{"compound": "Zn2TeSe", "space_group": "Cm", "system": "+0.8% biaxial strain in the (001) plane", "method": "PBEsol", "remark": "doubtful", "mean electronic relative permittivity": 6.918, "long-wavelength refractive index (mean over directions)": 2.630}
{"compound": "tetrataenite (NiFe)", "system": "+1.2% [001]/[100] shear strain", "method": "TPSS", "net moment [μB per atom]": 1.63, "experimental value": "unstrained Fe0.5Ni0.5 (alloy, Fm-3m): saturation moment per atom = 1.69 μB (experimental value quoted from Swartzendruber et al.)"}
{"compound": "MgCa2Pt2", "space_group": "Immm", "method": "WC", "density of states within about 0.2 eV of the Fermi level [states/eV per atom]": 0.409}
{"compound": "orthorhombic Bi₄Se₃O₄", "space_group": "Amm2", "method": "mBJ", "hole mass (harmonic mean over directions) [m_e]": 0.531}
{"compound": "rhombohedral CaBi₂ZrO₆", "space_group": "R-3", "method": "r2SCAN", "energy of formation [eV per atom]": -2.37}
{"compound": "orthorhombic AlRuGa", "space_group": "Cmcm", "method": "PBEsol", "remark": "without LO-TO splitting", "top optical phonon [cm⁻¹]": 378}
{"compound": "TlInS2-II", "space_group": "R-3m", "method": "PBEsol", "remark": "without LO-TO splitting", "top optical phonon [cm⁻¹]": 268}
{"compound": "monoclinic Sn₂Ge₃S₂Te₃", "space_group": "Cm", "system": "uniaxially strained by +1% along [100], zero transverse strain", "method": "HSE06", "theoretical smallest direct gap [eV]": 0.841, "energy relative to the unstrained cell [meV/atom]": 0.339, "uniaxial stress, positive in tension [GPa]": 0.395}
{"compound": "Ba3GeS5", "space_group": "P-43m", "method": "PBEsol+D3", "volume [Å³ per atom]": 31.0, "experimental value": "Ba3GeS5 (Pnma): volume = 27.49 Å³/atom (296 K, diffraction)"}
{"compound": "AgTaO3", "space_group": "C2/m", "system": "+0.8% biaxial strain in the (010) plane", "method": "r2SCAN", "lattice constant a [Å]": 9.600, "lattice constant b [Å]": 8.283, "lattice constant c [Å]": 7.272, "density [g/cm³]": 7.757, "mean distance to the nearest neighbour [Å]": 1.965, "shortest distance from O to its first shell of neighbours [Å]": 1.812, "experimental value": "unstrained AgTaO3 (perovskite type): density = 9.244 g/cm³ (X-ray cell volume)"}
{"compound": "monoclinic KNa₂TlBr₄", "space_group": "P2/m", "method": "HSE06", "theoretical band gap [eV]": 4.33}
{"compound": "tetragonal MgAgZn₂", "space_group": "I4/mmm", "method": "PET-MAD-S 1.6 (machine-learned potential)", "elastic constant C44 [GPa]": 29.99, "Poisson's ratio (Hill average)": 0.376, "longitudinal speed of sound in a polycrystal [km/s]": 3.829, "transverse speed of sound in a polycrystal [km/s]": 1.707, "elastic Debye temperature [K]": 227.8}